{"compound": "Ru7Rh", "space_group": "Amm2", "system": "+3.6% shear strain between [001] and [100]", "method": "vdW-DF2", "computed VBM–CBM gap [eV]": 0.0}
{"compound": "wurtzite MgO", "space_group": "P6_3mc", "method": "DFT (PBEsol)", "cell volume per atom [Å3/atom]": 12, "measured": "MgO (Fm-3m): volume 9.34 Å³/atom (diffraction)"}
{"compound": "Sc", "space_group": "Fm-3m", "method": "DFT (PBEsol)", "density of electronic states g(E) within roughly 0.4 eV on either side of the Fermi level [states/eV per atom]": 1.790, "VRH shear modulus G [GPa]": 24.97, "E_VRH [GPa]": 64.90, "ΔE vs. HCP [meV atom⁻¹]": 47.43, "ν (Hill average)": 0.300, "vL (polycrystal) [km s⁻¹]": 5.250, "measured": "Sc (P63/mmc): Young's modulus 75.5 GPa (296 K, low reliability), Poisson's ratio 0.279 (polycrystal, 295 K), longitudinal speed of sound 5.57 km/s (polycrystal, transducer transit time); Sc (α, hcp, P63/mmc): shear modulus 29.4 GPa (300 K)"}
{"compound": "Ge2Au2Te5", "space_group": "P3m1", "system": "P3m1 order with 43% unlike pairs", "method": "DFT (PBE)", "density of electronic states g(E) within roughly 0.4 eV on either side of the Fermi level [states/eV per atom]": 0.460}
{"compound": "Sn3N4", "space_group": "I-43d", "method": "DFT (PBEsol)", "wavenumber of the lowest-lying optical phonon at the Brillouin zone centre (negative if imaginary) [cm⁻¹]": 72.33}
{"compound": "Ni2Cu", "space_group": "I4/mmm", "system": "+2% biaxial strain in the (001) plane", "method": "DFT (PBEsol)", "strain component in the direction normal to (001) [%]": -2.727}
{"compound": "Au10CdSn", "space_group": "C2", "system": "-0.75% biaxial strain in the (001) plane", "method": "SevenNet-l3i5 (machine-learned potential)", "energy difference ΔE with respect to the unstrained lattice [meV atom⁻¹]": 0.377, "average in-plane normal stress (+ tensile, − compressive) [GPa]": -0.405}
{"compound": "Ti4AlGeC2", "space_group": "P-6m2", "method": "SCAN", "density of electronic states g(E) within roughly 0.2 eV on either side of the Fermi level [states/eV per atom]": 0.357}